DFT results

r²SCAN run on Pb2WO5 in C2/m, (310) surface finished: surface energy = 0.35 J/m²
r²SCAN run on UCo2Ga in P21/m finished: formation energy = -0.23 eV per atom
MPB, on r²SCAN with the gap of HSE06 run on MgB9N in R-3m, no. 166 finished: least pitch of two waveguides at 1310 nm = 1254 nm
r²SCAN+rVV10 run on Sc5GeTe4 in R-3m finished: bulk modulus = 71 GPa
r²SCAN with independent particles and HSE06's gap run on ordered Sb2Se0.75S2.25 in P-1, no. 2 finished: spread of the onset of absorption between polarisations = 0.17 eV, electronic permittivity by independent particles = 13.79, limiting solar efficiency of a film 500 nm thick = 27.2 %, absorption coefficient at 589 nm = 11.07 per μm
r²SCAN run on YMg9Ag3 in C2/m, no. 12 finished: magnetic moment = 0.00 μB per atom
Boltzmann equation in r²SCAN, with Ta's mass set to 92.9 run on M-type LuTaO4 in C2/c, temperature: 300, mass of: Ta, mass: 92.9 finished: share of the lattice thermal conductivity that is tunnelling between modes at 300 K by the Boltzmann equation in r2SCAN, with one element's mass changed = 6.99 %, share of the heat-carrying phonons' scattering that is by four-phonon collisions at 300 K by the Boltzmann equation in r2SCAN, with one element's mass changed = 5.3 %, free path beyond which half of the heat is carried at 300 K by the Boltzmann equation in r2SCAN, with one element's mass changed = 26.6 nm, lattice thermal conductivity along a at 300 K by the Boltzmann equation in r2SCAN, with one element's mass changed = 6.34 W/(m K), lattice thermal conductivity along b at 300 K by the Boltzmann equation in r2SCAN, with one element's mass changed = 4.53 W/(m K), lattice thermal conductivity along c at 300 K by the Boltzmann equation in r2SCAN, with one element's mass changed = 6.49 W/(m K)
r²SCAN run on orthorhombic perovskite YScO3 finished: electronic permittivity = 4.35, lowest optical vibration at Γ = 96 cm⁻¹, highest vibration at Γ, with the longitudinal shift = 705 cm⁻¹
HSE run on wurtzite ZnTe finished: calculated least direct gap = 2.35 eV; vs lab value: ZnTe (P63mc): band gap = 2.3 eV (nanostructure, micro-photoluminescence of single nanowires at room temperature)
r²SCAN run on BiSc2O2 in I4/mmm, no. 139 finished: least plasma energy over polarisations = 0.39 eV, ratio of the second-greatest to the greatest of the three principal plasma energies = 1, share of sunlight that a flat surface absorbs = 50 %, transmittance of daylight through a film 10 nm thick = 55 %, plasmonic quality −ε1/ε2 at 633 nm = 0.00, reflectance at 633 nm = 25 %
r²SCAN run on Ca4Al6O12Te in I-43m finished: formation energy = -3.21 eV per atom
r²SCAN run on GdMnSi in P4/nmm (remark: the magnetic order is undecided) finished: magnetic moment = 2.62 μB per atom; vs lab value: saturation moment per atom = 1.667 μB (magnetisation)
r²SCAN run on (10-10)-oriented V2PtC surface in P6_3/mmc, no. 194 finished: surface energy = 2.32 J/m²
Boltzmann equation in r²SCAN+rVV10 run on Ba2CdSe3 in Pnma finished: share of the lattice thermal conductivity that is tunnelling between modes at 300 K by the Boltzmann equation in r2SCAN = 9.91 %, ratio of the lattice thermal conductivity in r2SCAN with dispersion forces at 300 K in the best direction to that in the worst = 1.79, lattice thermal conductivity in r2SCAN with dispersion forces at 300 K in the worst direction = 1.08 W/(m K), mean width of the phonons, as a share of their frequency, in r2SCAN with dispersion forces at 300 K = 1.8 %, mean lattice thermal conductivity at 300 K by the Boltzmann equation in r2SCAN = 1.42 W/(m K)
r²SCAN run on glaserite-type Tl2MoO4 finished: magnetic moment = 0.00 μB per atom
r²SCAN run on Na2VO3 in C2/c (remark: the magnetic order is undecided) finished: magnetic moment = 0.17 μB per atom